[PBEsol] PTaO4 [Cmmm] (remark: without LO-TO splitting): highest zone-center phonon frequency = 766 cm-1
[PBE] GaSb, +1.6% [001] uniaxial strain (remark: without LO-TO splitting): highest zone-center phonon frequency = 215 cm-1; vs experiment: unstrained GaSb (zinc blende, F-43m): highest zone-centre phonon 225.6 cm⁻¹ (Raman scattering)
[GFN1-xTB (tight binding)] GaB3N3As [Pmm2] (remark: without LO-TO splitting): highest zone-center phonon frequency = 1166 cm-1
[PBE] β-CuCl, -0.8% [1-100] uniaxial strain (remark: without LO-TO splitting): highest zone-center phonon frequency = 247 cm-1; vs experiment: unstrained CuCl (F-43m): highest zone-centre phonon 166 cm⁻¹ (4.2 K, inelastic neutron scattering)
[MACE-MPA-0 (machine-learned potential)] SbP4TaO10 [Pc] (remark: without LO-TO splitting): highest zone-center phonon frequency = 934 cm-1
[PET-OMAD-S (machine-learned potential)] TaNbP2O10 [Pm] (remark: without LO-TO splitting): highest zone-center phonon frequency = 1331 cm-1
[revTPSS] rock-salt BaO [Fm-3m] (remark: without LO-TO splitting): highest zone-center phonon frequency = 108 cm-1; vs experiment: highest zone-centre phonon 146 cm⁻¹ (infrared TO mode)
[r2SCAN] K3Sb [Fm-3m], under 2 GPa (remark: without LO-TO splitting): highest zone-center phonon frequency = 133 cm-1
[EAM (force field)] CoAg [P-6m2] (remark: without LO-TO splitting): highest zone-center phonon frequency = 237 cm-1
[PBEsol+D3] SrMgSe2 [R-3m] (remark: without LO-TO splitting): highest zone-center phonon frequency = 264 cm-1
[PET-OMAD-S (machine-learned potential)] GeSe, ultrathin sheet, +2.4% uniaxial strain along the shortest lattice vector (remark: without LO-TO splitting): highest zone-center phonon frequency = 231 cm-1
[SevenNet-0 (machine-learned potential)] Ti2MnOs [Fm-3m], under 4.5 GPa (remark: without LO-TO splitting): highest zone-center phonon frequency = 251 cm-1
[MACE-MPA-0 (machine-learned potential)] Mg2CdZnO4 [P4mm], +0.8% [110] uniaxial strain (remark: without LO-TO splitting): highest zone-center phonon frequency = 533 cm-1
[MACE-MPA-0 (machine-learned potential)] L12 Ag3Au [Pm-3m] (remark: without LO-TO splitting): highest zone-center phonon frequency = 144 cm-1
[PBEsol] NaLi2F3 [Immm] (remark: without LO-TO splitting): highest zone-center phonon frequency = 430 cm-1
[PBEsol] NbO [Pm-3m], +2% biaxial strain in the (001) plane, other dimensions held (remark: without LO-TO splitting): highest zone-center phonon frequency = 492 cm-1
[PBE+D3(BJ)] BiSbSeTe2 [R3m] (remark: without LO-TO splitting): highest zone-center phonon frequency = 170 cm-1
[MACE-MPA-0+D3(BJ) (machine-learned potential)] t-Te (remark: doubtful: it relaxed to a cell whose proportions differ from the given one's by over 8%; without LO-TO splitting): highest zone-center phonon frequency = 97 cm-1; vs experiment: highest zone-centre phonon 141 cm⁻¹ (Raman at room temperature)
[PET-OMat-S (machine-learned potential)] HgGaAl4Se8 [F-43m] (remark: without LO-TO splitting): highest zone-center phonon frequency = 332 cm-1
[AM05] antifluorite Be2C (remark: without LO-TO splitting): highest zone-center phonon frequency = 713 cm-1
[PBEsol] BaPbTi2O6 [P4/mmm], under 5 GPa (remark: without LO-TO splitting): highest zone-center phonon frequency = 717 cm-1
[PBEsol] wurtzite CdSe [P63mc], (0001) biaxial strain, ε = +1.6% (remark: without LO-TO splitting): highest zone-center phonon frequency = 182 cm-1
[PET-MAD-S 1.6 (machine-learned potential)] As2S3, ultrathin sheet, uniaxially strained in-plane by +1%, normal to a shortest lattice vector (remark: doubtful: it relaxed to a cell whose proportions differ from the given one's by over 8%; without LO-TO splitting): highest zone-center phonon frequency = 390 cm-1
[PET-OMat-S (machine-learned potential)] Co4InAlB4 [Cmmm] (remark: without LO-TO splitting): highest zone-center phonon frequency = 930 cm-1